With BEEF-vdW, we obtain for NbRh [P4/mmm] (+1.6% biaxial strain in the (100) plane, other dimensions held) (remark: without LO-TO splitting) a highest phonon wavenumber at q = 0 (without LO–TO splitting) of 196 cm⁻¹.

With WC, we obtain for CsKTl₂Pb₂ [P4mm] (remark: doubtful) a near-Fermi-level density of states (DOS, window half-width ≈ 0.2 eV) of 0.339 states/eV per atom.

Calculations on Cd₂La₂Sb₂N [I4/mmm] with PET-OMAD-S (machine-learned potential) yield a bulk modulus K of 63 GPa.

Calculations on YFCl2 [C2/c] with DFT-HSE06 yield a calculated bandgap of 6.18 eV.

Calculations on ordered InP₀.₂₅Sb₀.₇₅ [R3m] (-4.5% biaxial strain in the (0001) plane) with DFT-HSE06 yield a V/N of 30.6 Å³ per atom.

Calculations on ordered Mg₀.₆Zn₀.₄O [R-3m] with DFT-PBEsol yield a Debye temperature from elastic constants of 670.4 K.

With GFN1-xTB (tight binding), we obtain for Al₃P₂As [Pmn2₁] a VRH shear modulus G of 34.76 GPa, a Young's modulus (Voigt–Reuss–Hill average) of 89.35 GPa, a Poisson's ratio (Voigt–Reuss–Hill average) of 0.285, an empirical Vickers hardness estimate of 5.248 GPa, a longitudinal acoustic velocity (polycrystalline average) of 6.419 km s⁻¹ and a polycrystalline shear wave velocity of 3.517 km s⁻¹.

Calculations on RbMgAsCl₆ [P312] with r2SCAN+SOC yield an enthalpy of formation of -1.57 eV atom⁻¹.

Calculations on Zr₂TiPt₃GeSi₂ [Imm2] with SevenNet-l3i5 (machine-learned potential) yield a V/N of 18.9 Å³ per atom.

With DFT-HSE06, we obtain for SrSn2Ge2 [P-3m1] a softest optical mode frequency at q = 0 (negative if unstable) of 77.75 cm⁻¹.

In experiments on TeO2 (P41212), the volume is 14.70 Å³/atom (diffraction). Calculations on TeO₂ [Pmc2₁] with PET-OMat-S+D3(BJ) (machine-learned potential) yield a V/N of 15.3 Å³ per atom.

Calculations on MgSnO2 [I4mm] (+1% biaxial strain in the (100) plane, other dimensions held) with rVV10 (remark: without LO-TO splitting) yield a highest phonon wavenumber at q = 0 (without LO–TO splitting) of 543 cm⁻¹.

Measurements on CaCrO4 (I41/amd) find a = 7.26, c = 6.26 Å (chromatite, zircon type) and a density of 3.22 g/cm³ (293 K). Calculations on chromatite (CaCrO₄) with DFT-r2SCAN yield a lattice parameter a of 7.260 Å, a c-axis lattice parameter of 6.279 Å, a calculated density of 3.133 g/cc, an average nearest-neighbour interatomic distance of 1.776 Å and an average distance d_avg from Cr to the 4 nearest atoms of 1.654 Å.

With DFT-HSE06, we obtain for Au₂SbAsS₄ [P1] a calculated bandgap of 1.78 eV.

Calculations on Sc2AsN [P4/mmm] with PET-OMat-S (machine-learned potential) yield a bulk modulus K of 108 GPa.

Calculations on SrPbHg₂O₂S₂ [P3m1] with r2SCAN+rVV10 yield an enthalpy of formation of -1.14 eV atom⁻¹.

With DFT (LDA), we obtain for L12 Cu3Ag [Pm-3m] (remark: without LO-TO splitting) a highest phonon wavenumber at q = 0 (without LO–TO splitting) of 262 cm⁻¹.

Calculations on Ag6TeO6 [R-3] with MACE-MPA-0 (machine-learned potential) yield a second-order elastic constant C44 of 19.98 GPa, a Poisson's ratio (Voigt–Reuss–Hill average) of 0.376, a longitudinal acoustic velocity (polycrystalline average) of 3.102 km s⁻¹, a polycrystalline shear wave velocity of 1.382 km s⁻¹ and a Debye temperature from elastic constants of 186.9 K.

Calculations on Al₅P₂AsN₂ [I-4m2] with DFT-HSE06 yield a V/N of 16.0 Å³ per atom.

With evGW@r2SCAN, we obtain for Ag₂HgCl₂Br₂ [C2] (+3.38% shear strain between [001] and [010]) a calculated bandgap of 3.59 eV.

With DFT-r2SCAN, we obtain for chalcopyrite MgSiAs₂ (+3.6% shear strain between [001] and [100]) an average nearest-neighbour interatomic distance of 2.416 Å, a d_min(As–first shell) of 2.347 Å and a longest As bond length in the first coordination shell of 2.630 Å.

Calculations on Ti₂TaWN₄ [I4/mmm] with DFT-PBEsol (remark: without LO-TO splitting) yield a highest phonon wavenumber at q = 0 (without LO–TO splitting) of 653 cm⁻¹.

Calculations on SiGe5P8 [Cc] with DFT-HSE06 (remark: doubtful: it includes the strain energy of another functional's geometry) yield a mixing enthalpy with respect to P31c Si₃P₄ and P31c Ge₃P₄ of 0.979 meV atom⁻¹.

With DFT-r2SCAN, we obtain for 3R-LaCuO₂ a calculated bandgap of 2.74 eV.

With HSEsol, we obtain for ZrMoZn4 [F-43m] (+1% biaxial strain in the (111) plane) a calculated bandgap of 0.00 eV.

With HISS, we obtain for CoB [Pnma] (remark: without LO-TO splitting) a highest phonon wavenumber at q = 0 (without LO–TO splitting) of 743 cm⁻¹.

With PET-OMat-S (machine-learned potential), we obtain for Rb₂Au₂SeS [Amm2] a frequency of the highest optical mode at Γ in the computed cell of 331.7 cm⁻¹.

Calculations on Sb₄Se₄BrCl₃ [P3m1] (-2.4% uniaxial strain along [1-100]) with rVV10 yield a strain energy of 2.466 meV atom⁻¹ and a uniaxial tensile stress (negative in compression) of -1.125 GPa.

Calculations on Pb₃SSeTe [P3m1] with SOGGA11-X yield a calculated Eg (direct) of 2.174 eV.

Calculations on SrTaNO₂ [P4mm] with DFT-r2SCAN yield a V/N of 13.5 Å³ per atom.

With DFT-r2SCAN, we obtain for B₃P₂Sb [Imm2] (remark: doubtful) a mean electronic dielectric constant ε∞ of 9.810 and a n∞ (orientational average) of 3.132.

With DFT-r2SCAN, we obtain for YSc2In2N5 [Imm2] an enthalpy of formation of -1.21 eV atom⁻¹.